Simulation summary

Task: estimate the GW (G₀W₀@PBE) result for laurite (RuS2) (starting from the pyrite prototype).
Answer: calculated minimum direct band gap 0.893 eV
Experiment gives it a smallest direct gap of 1.85 eV.

Task: estimate the HSE06@PBE result for La2BiAlO6 (No. 187).
Answer: calculated minimum direct band gap 3.734 eV

Q: What does PBE+D3(BJ) give for A-La2O3 (ε_biax = -2% in the (0001) plane)?
A: The calculated minimum direct band gap is 3.955 eV.
Measurements on La2O3 (C-form, Ia-3) find an optical gap of 5.6 eV (film, onset of strong absorption, UV absorption edge).

Q: What does rev-vdW-DF2 give for BN (No. 187) (+1% axial strain along [11-20] at fixed cross-section)?
A: The calculated minimum direct band gap is 4.367 eV.
Experiment gives BN (hexagonal (layered), P63/mmc) a smallest direct gap of 6.42 eV (film, 300 K, photocurrent excitation spectroscopy).